Crystal & Symmetry & Theory & Compression modulus [GPa] & measured \\
\hline
LaRhP & P63/mmc & PET-OMat-S (machine-learned potential) & 112 & - \\
MgAs$_4$ & P2$_1$/c & PET-OMat-S (machine-learned potential) & 43 & - \\
Fe$_3$Co$_2$Pt$_4$Ni & Pmm2 & EAM (force field) & 196 & - \\
TiFeIrGa & F$\bar{4}$3m & MACE-MPA-0 (machine-learned potential) & 198 & - \\
V$_2$WFe & Fm$\bar{3}$m & SG4 & 255 & - \\
Zr$_2$SO$_3$I$_4$ & P1 & SevenNet-l3i5+D3(BJ) (machine-learned potential) & 19 & - \\
tetragonal potassium azide & I4/mcm & LDA & 35 & bulk modulus 18.6 GPa (powder, X-ray equation of state) \\
Mg2GeO4 & Fd-3m & MACE-MPA-0 (machine-learned potential) & 155 & bulk modulus 179 GPa (spinel, single crystal, 298 K, adiabatic) \\
Ir$_4$Bi$_3$AsS$_4$ & R3 & PBEsol & 152 & - \\
Na$_2$PdNiO$_4$ & P2/m & PBEsol & 119 & - \\
ZrTaSi & I4/mmm & PBEsol & 166 & - \\
Y4ScGa3C4O4 & Pm & SevenNet-0 (machine-learned potential) & 120 & - \\
CaMgB8 & Pmn21 & MACE-MPA-0 (machine-learned potential) & 164 & - \\
SrInGeH & P3m1 & PET-OMAD-S+D3(BJ) (machine-learned potential) & 47 & - \\
Fr$_2$Na$_3$I$_5$ & C2/m & PBEsol & 13 & - \\
NbPb2 & Fddd & r2SCAN & 89 & - \\